Simulation summary

Calculations on HfWVIrO8 (Pmmm) with MACE-MPA-0 (machine-learned potential) yield a mean atomic volume of 11.8 Å3/atom.
Calculations on a neutral Co vacancy defect (site 2 of 2) in Co3NiSi8 (#47) (24-atom host supercell) with revPBE yield an electronic density of states near the Fermi level (within about 0.4 eV) of 0.259 states/eV per atom.
With MACE-MPA-0 (machine-learned potential), we obtain for IrCuAl4 (#97) an elastic stiffness constant C44 of 55.35 GPa.
With r2SCAN, we obtain for InGaAlSbAs2 (#6) a formation energy from the elements of -0.36 eV atom⁻¹.
With HSE06, we obtain for ordered Sc0.75Al0.125In0.125N (#3) (remark: doubtful: it includes the strain energy of another functional's geometry) a formation energy referenced to the P2/c phases of Sc3InN4 and Sc3AlN4 of 14.63 meV atom⁻¹.
With PBE0@PBE, we obtain for the (001) surface of GeSiO4 (P21) (21.4 Å film) an ionization energy of 9.91 eV.
With PBE, we obtain for a Mg-for-Ag substitution in ScAgO2 (#194) (12.5% Mg substitution) (remark: doubtful: the moment doesn't fit the electron count, so bands are partly filled on this k-mesh) a computed max. energy gap near EF of 1.938 eV and a computed E_LUMO − E_HOMO of 0.000 eV. In experiments on undoped ScAgO2 (R-3m), the optical gap is 3.8 eV (powder, diffuse reflectance).
Calculations on ordered Si0.5Ge0.3Sn0.2 (#160) with PET-OMat-S (machine-learned potential) yield a bulk elastic modulus of 62 GPa.
Calculations on a C-for-N substitution (next to 1 Al and 3 In) in InAl2N3 (#186) (sublattice concentration 1/18) with PBE (remark: doubtful: it includes the strain energy of another functional's geometry) yield a substitution energy of 3.60 eV.
Calculations on the (100) surface plane of Fe3Ni2 (#12) (17.4 Å thin film) with PET-OMat-S (machine-learned potential) yield a surface energy γ of 2.18 J/m2.
Calculations on a neutral Cu interstitial in Ba2FeNbO6 (P4/mmm) (30-atom cell) with HSEsol (remark: not the ground state) yield a total magnetic moment per cell of 14.24 Bohr magnetons and a highest spin magnetic moment among all atomic sites of 3.939 Bohr magnetons.
With PBE, we obtain for magnesium metasilicate (#155) an electron effective mass of 0.38 m_e.